With revPBE, we obtain for a two-dimensional crystal of SnSe (+2% equibiaxial in-plane strain) a total energy per atom referenced to zero strain of 4.251 meV per atom and a mean in-plane stress (σxx + σyy)/2 (negative in compression) of 0.652 N/m.
With DFT-PBE, we obtain for emplectite (CuBiS2) ((001) plane strained biaxially by +1.2%) a hole effective mass (harmonic mean over directions) of 2.721 m_0 and a total energy per atom referenced to zero strain of 0.782 meV per atom.
With SevenNet-l3i5+D3(BJ) (machine-learned potential), we obtain for monoclinic Ga4Se3S (Pm) an average volume per atom of 24 Å^3/atom.
With MACE-MPA-0 (machine-learned potential), we obtain for monoclinic NaLaSn2O6 (C2/m) an average volume per atom of 18 Å^3/atom.
Calculations on kesterite Ag2ZnSiSe4 (uniaxial [100] strain of +2%) with MACE-MPA-0 (machine-learned potential) yield an average volume per atom of 25 Å^3/atom.
Calculations on cubic Ag2O (Pn-3m) (+1.6% uniaxial strain along [110]) with DFT-PBE yield a total energy per atom referenced to zero strain of 0.031 meV per atom and a stress along the uniaxial loading direction (positive for tension) of 0.055 GPa.
With DFT-PBE, we obtain for YTe (P63/mmc) a density of states N(E) averaged over approximately EF ± 0.2 eV of 0.745 states/eV per atom and a mean Fermi speed of 3.622 10⁵ m/s.
Calculations on a two-dimensional crystal of SnBiSbTe4 with DFT (LDA) yield an electron affinity (EA) of 4.5 eV.
Measurements on ScAlO3 (Pnma) find a volume of 9.30 Å³/atom (283 K, diffraction). Calculations on rhombohedral ScAlO3 (R32) with MACE-MPA-0 (machine-learned potential) yield an average volume per atom of 10 Å^3/atom.
With vdW-DF-cx, we obtain for zinc-blende MgSe (F-43m) an average volume per atom of 27 Å^3/atom.
Calculations on orthorhombic Ba2PbSb2 (Cmc2_1) with PET-OMat-S (machine-learned potential) yield an average volume per atom of 41 Å^3/atom.
Calculations on orthorhombic Ti2NbCo9 (Cmmm) with DFT-r2SCAN yield a density of states N(E) averaged over approximately EF ± 0.4 eV of 1.073 states/eV per atom.
With DFT (LDA), we obtain for Sn2GeSiO8 (I-4) an average volume per atom of 10 Å^3/atom.
With DFT-PBEsol, we obtain for tetragonal Ba2RuTaO6 (P4/mmm) a second-order elastic constant C13 of 87.71 GPa, a second-order elastic constant C33 of 364.9 GPa, a second-order elastic constant C44 of 86.58 GPa and a max. atomic spin moment ms of 0.531 μ_B.
Calculations on YGa2AlN4 (P3m1) with DFT-r2SCAN yield a calculated energy gap of 2.4 eV.
With DFT-PBE, we obtain for monoclinic Ga4P3N (Cm) ((010) plane strained biaxially by +2.4%) a cell parameter a of 14.16 Å, a length of lattice vector b of 3.688 Å, a lattice parameter c of 6.596 Å, a ρ_calc of 4.202 g/cm³, a mean nearest-neighbour (NN) spacing of 2.216 Å and a shortest center-to-vertex distance in the Ga coordination polyhedron of 2.079 Å.
With PET-MAD-S 1.6 (machine-learned potential), we obtain for rock-salt CaS (Fm-3m) (-0.75% biaxial strain in the (001) plane) a total energy per atom referenced to zero strain of 1.245 meV per atom and an average in-plane normal stress (+ tensile, − compressive) of -1.167 GPa.
With DFT (LDA), we obtain for a two-dimensional crystal of Ge2PBr (+2% equibiaxial in-plane strain) a minimum optical phonon frequency ω_min at the Γ point (imaginary modes negative) of 36.23 cm^-1.
With AM05, we obtain for Ti3Mo3C5 (Cm) an average volume per atom of 11 Å^3/atom.
Experimentally, CuCr4AlS8 (F-43m) has an ordered moment of 2.2 μB (for Cr, 2 K, powder neutron diffraction). With DFT-PBE, we obtain for cubic CuCr4AlS8 (F-43m) a max. atomic spin moment ms of 2.896 μ_B.
Calculations on cubic TiMoMn2 (Fm-3m) with DFT-PBE yield a density of states N(E) averaged over approximately EF ± 0.2 eV of 0.359 states/eV per atom, a mean Fermi speed of 3.465 10⁵ m/s, a GH of 108.6 GPa, a Hill-averaged Young's modulus of 281.5 GPa, a second-order elastic constant C11 of 447.1 GPa and a second-order elastic constant C12 of 121.3 GPa.
Calculations on monoclinic Ag4CuInSn2 (Pm) ((010) plane strained biaxially by -2%) with DFT-r2SCAN yield an average volume per atom of 19 Å^3/atom.
Calculations on a two-dimensional crystal of WNbS3Se (+0.75% in-plane uniaxial strain perpendicular to the shortest lattice vector) with GFN1-xTB (tight binding) yield a density of states N(E) averaged over approximately EF ± 0.2 eV of 0.758 states/eV per atom, a total energy per atom referenced to zero strain of 0.415 meV per atom and a uniaxial stress (tension positive) of 0.535 N/m.
With RPBE, we obtain for monoclinic HCrO2 (Pm) a total magnetic moment per atom of 0.0 μB per atom.
In the lab, NiO (Fm-3m) shows a density of 6.8 g/cm³ (crystallised). Calculations on tetragonal NiO (P4/nmm) with rev-vdW-DF2 yield a ρ_calc of 5.981 g/cm³, a mean nearest-neighbour (NN) spacing of 1.901 Å, a cell parameter a of 3.718 Å, a lattice parameter c of 3.001 Å and an average distance from the Ni site to its 4 nearest neighbors of 1.901 Å.
With PBE0, we obtain for HfNiSi (F-43m) (at 16 GPa) a calculated energy gap of 1.7 eV.
Calculations on trigonal Ga4TeSe2S (P3m1) with PET-MAD-S 1.6+D3(BJ) (machine-learned potential) (remark: without LO-TO splitting) yield a highest Γ-point phonon frequency of 324 cm^-1.
Calculations on tetragonal Cd4Sn3Pb (I-42m) (lattice parameters set to In4Sn3Pb values) with RPBE yield a density of states N(E) averaged over approximately EF ± 0.2 eV of 0.640 states/eV per atom.
Calculations on tetragonal ZrMoC2 (P4/mmm) with WC yield a density of states N(E) averaged over approximately EF ± 0.2 eV of 0.422 states/eV per atom and a mean Fermi speed of 6.272 10⁵ m/s.
Calculations on TiBiFe2O6 (R3) (-2.4% uniaxial strain along [0001]) with DFT-PBEsol yield a ⟨ε⊥⟩ of 0.694 %.
Calculations on PdNiSi2 (P21/m) with WC yield a density of states N(E) averaged over approximately EF ± 0.2 eV of 0.352 states/eV per atom.
With CHGNet 0.3.0 (machine-learned potential), we obtain for rhombohedral ScGaO3 (R32) ((0001) plane strained biaxially by +2%, remaining dimensions unchanged) a total energy per atom referenced to zero strain of 12.28 meV per atom and an average in-plane normal stress (+ tensile, − compressive) of 8.594 GPa.